crystal; space group; functional; result; measured
layered perovskite Ta2SrLi2O7; I4/mmm; hybrid DFT (HSE06); "calculated smallest valence-to-conduction band separation at the same k-point 4.20 eV; density 6.72 g/cm3; formation energy with respect to competing phases -1 meV per atom"; Ta2SrLi2O7 (Cmcm): optical gap = 3.9 eV (roughly, at an unstated temperature, by diffuse reflectance, on a powder)
SrNa2SbH; I4/mcm; hybrid DFT (HSE06); "calculated smallest valence-to-conduction band separation at the same k-point 1.10 eV; calculated electronic band gap E_g with SOC included 0.62 eV"; -
CaRbAs; P4/nmm; DFT (LDA); V/N 32.3 Å^3/atom; -
PrN2; I4/mmm; DFT (r2SCAN); V/N 13.9 Å^3/atom; -
Ba2Hg3; Immm; r2SCAN+rVV10; V/N 33.2 Å^3/atom; -
Au2Rh2Ac3; Cmmm; linear response in r2SCAN; EPC constant λ calculated with r2SCAN 0.63; -
Ta2CaNa2O7; I4/mmm; hybrid DFT (HSE06); net spin moment 0.00 μB/atom; -
Sc4PbCBi; I4mm; DFT-PBEsol; V/N 21.1 Å^3/atom; -
SnLaSbO6; P312; hybrid DFT (HSE06); calculated band gap 5.04 eV; -
In2TeSe2; P3m1; DFT (r2SCAN); net spin moment 0.00 μB/atom; -
CdBi2S3Cl2; C2/m; DFT (r2SCAN); calculated smallest valence-to-conduction band separation at the same k-point 1.72 eV; -
W2HfB4; Immm; DFT-PBEsol; V/N 10.0 Å^3/atom; -